Computed values

L12 TiPd3, -1% biaxial strain in the (001) plane by WC → mean atomic volume 14.4 Å3/atom [lab value: unstrained TiPd3 (Pm-3m): volume = 13.94 Å³/atom (diffraction)]
Ag5H4F [R-3m] by r²SCAN → mean atomic volume 11.2 Å3/atom
Zn3STe2 [Cmc2_1] by Stillinger-Weber (force field) → mean atomic volume 25.4 Å3/atom
Zr4IrCu [Cmmm] by HSE → mean atomic volume 19.3 Å3/atom
ordered Pd5Mg0.5Zn0.5 [C2/m] by MACE-MPA-0 (machine-learned potential) → mean atomic volume 15.5 Å3/atom
OsOI2 [Immm] by r2SCAN+rVV10 → mean atomic volume 24.6 Å3/atom
Na2BaSiTe4 [I-42m] by SCAN → mean atomic volume 34.9 Å3/atom
VAu4 [I4/mmm], -3% biaxial strain in the (001) plane by r2SCAN-L → mean atomic volume 16.8 Å3/atom
Ba2SeH2 [P-3m1], at 8 GPa by DFT-LDA → mean atomic volume 21.9 Å3/atom
MgCuZn [I4mm] by GGA-PBEsol → mean atomic volume 14.7 Å3/atom
K4Be4AsP3 [Imm2] by r²SCAN → mean atomic volume 21.2 Å3/atom
Ti2As [P4/nmm] by r2SCAN+rVV10 → mean atomic volume 15.7 Å3/atom